Er(OH)3 (P63/m): theory against experiment

Formation energy: calculated: r²SCAN -2.131 eV/atom | lab: -326.8 kcal/mol, or -2.024 eV/atom (formation enthalpy, 298 K)
Density: calculated: r²SCAN 6.23 g/cm³ | lab: 6.09 g/cm³ (single crystal, pycnometer)
Volume: calculated: r²SCAN 8.3 Å³/atom | lab: 8.50 Å³/atom (diffraction)